According to LDA, Al₂PSb [Pmc2₁] (at 4 gigapascals) has a volume of 23.0 Å³/atom. At the PBEsol level, Na₄KI₅ [Immm] shows a volume of 34.9 Å³/atom. At the HSE06 level, CSi₃ [Cm] shows a volume of 14.5 Å³/atom. According to r2SCAN, NbAuAl [P-6m2] has a volume of 16.9 Å³/atom. At the HSE06 level, Mg6IrRh2Cu3 [C2/m] shows a volume of 15.0 Å³/atom. According to r2SCAN, A15 Mo₃Ge has a volume of 15.1 Å³/atom. According to PBEsol, AuSbSe₂ [R3̄m] has a volume of 30.0 Å³/atom. At the rev-vdW-DF2 level, Ga2Al2P3As [R3m] shows a volume of 21.5 Å³/atom. At the HSE06 level, Cr3Si-type Mo₃Sn (+0.8% biaxial strain parallel to (110)) shows a volume of 16.4 Å³/atom. At the r2SCAN level, calcite-type zinc(II) carbonate (-1% biaxial strain parallel to (112̄0)) shows a volume of 9.2 Å³/atom. As measured, unstrained ZnCO3 (R-3c) has a volume of 9.39 Å³/atom (diffraction). At the PBEsol level, CdZn₂SSe₂ [Cm] (uniaxial strain ε = +3% along [100]) shows a volume of 23.3 Å³/atom. According to HSE06+D3(BJ), SnMoS₃Te [P3m1] has a volume of 20.9 Å³/atom. According to PET-OMat-S (machine-learned potential), Pd₃Zn₂Al [Cmmm] has a volume of 14.5 Å³/atom. At the PBEsol level, HfMo₃Ga₂C₂ [P3m1] shows a volume of 13.6 Å³/atom. At the r2SCAN level, Pb₂Sn₂HgS₅ [Cm] shows a volume of 25.9 Å³/atom. According to mBEEF, CdLaPt₂Al₂ [P3̄m1] has a volume of 19.6 Å³/atom. According to rSCAN, Sb2AlAs3 [P-3m1] has a volume of 22.4 Å³/atom. At the optB86b-vdW level, MgLa₂N₂ [I4/mmm] shows a volume of 19.2 Å³/atom. According to CHGNet 0.3.0 (machine-learned potential), L12 TiPd₃ (uniaxial strain ε = +3% along [111]) has a volume of 15.4 Å³/atom. In experiments on unstrained TiPd3 (Pm-3m), the volume is 13.94 Å³/atom (diffraction). According to r²SCAN+rVV10, NaAgPtF₆ [P312] has a volume of 14.4 Å³/atom. At the HSE06 level, ZrCu₂Cd [Fm3̄m] shows a volume of 16.3 Å³/atom. At the r2SCAN level, HgMg₂SSe₂ [P3m1] shows a volume of 26.1 Å³/atom. At the MACE-MPA-0 (machine-learned potential) level, NiFe₂ZnN [P4/mmm] shows a volume of 10.9 Å³/atom. At the PBEsol+D3 level, CsK₂Cu₃As₂ [R3̄m] shows a volume of 24.3 Å³/atom.